Calculated properties

GW (G0W0@PBE) gives GaN2Sc (R-3m) a computed E_gap of 2.58 eV. LAK gives NbO5Ta (Pmn2_1) a computed E_gap of 2.74 eV. PBE+U gives CdMg3 (Pm-3m) (on the lattice of Mg3Tm) a computed E_gap of 0.00 eV. PBEsol gives zinc-blende CSi (-3% biaxial strain in the (001) plane) a computed E_gap of 0.95 eV. Measurements on unstrained CSi (3C, F-43m) find a band gap of 2.2 eV (298 K). optB88-vdW gives Hf3S8Ti (P2/m) a computed E_gap of 0.39 eV. revPBE predicts that GeIr2Si2 (I4/mmm) (+1.5% biaxial strain in the (001) plane) has a computed E_gap of 0.00 eV. PBE gives Ca2LaNaO12Ti4 (P-42m) a computed E_gap of 1.90 eV. PBE predicts that Bi2GeI2Sb2 (R-3m) (-2.4% biaxial strain in the (0001) plane) has a computed E_gap of 0.27 eV. HSE06@PBE predicts that LuO9Ta3 (P2_1/m) has a computed E_gap of 5.32 eV. LDA predicts that Al3NNi (Pm-3m) has a computed E_gap of 0.00 eV. HSE06@PBE predicts that YInGa2Al2Sb6 (Cm) has a computed E_gap of 0.86 eV. BLYP predicts that Au2O4PbSn (P-3m1) has a computed E_gap of 0.00 eV. HSE06 predicts that Ti2CO2 (I-4m2) (at 6 GPa) has a computed E_gap of 1.63 eV. AM05 gives SnSiO4 (I41md) a computed E_gap of 2.47 eV. vdW-DF-cx gives AlIn3P4 (Cm) (-1.6% uniaxial strain along [001]) a computed E_gap of 1.06 eV. Experiment gives AlIn3P4 (alloy, P63mc) a band gap of 2.05 eV (nanostructure, 300 K, cathodoluminescence). HSE06 gives tetragonal HfO2 (at 8 GPa) a computed E_gap of 6.12 eV. Measurements on HfO2 (phase not stated) at ambient pressure find a band gap of 5.9 eV. PBE0@PBE gives Zr2Br5Cl3 (P1) (+1.2% biaxial strain in the (010) plane) a computed E_gap of 5.02 eV. SCAN predicts that CsCl-type MnPd has a computed E_gap of 0.00 eV. In experiments on MnPd (P4/mmm), the band gap is 0 eV (metallic, no gap). PBEsol predicts that CdMgSe2 (P3m1) has a computed E_gap of 1.30 eV. PBE gives CoPtB (Fmmm) a computed E_gap of 0.00 eV. HSE06 predicts that Li3O4Ta (Pmn2_1) (+1% uniaxial strain along [001]) has a computed E_gap of 7.03 eV. Experimentally, unstrained Li3O4Ta (alloy, Fm-3m) has a band gap of 4.65 eV. PBEsol predicts that CoMo2Ni (Pmmm) (on the lattice of Fe2CoNi) has a computed E_gap of 0.00 eV. PBE0@PBE predicts that Mg2SnSiN4 (C2) (+3.6% biaxial strain in the (001) plane, other dimensions held) has a computed E_gap of 3.54 eV. HSE06@PBE gives GaS (P-6m2) (on the lattice of GaSe) a computed E_gap of 1.59 eV. In the lab, unstrained GaS (β) shows a band gap of 2.5 eV (indirect).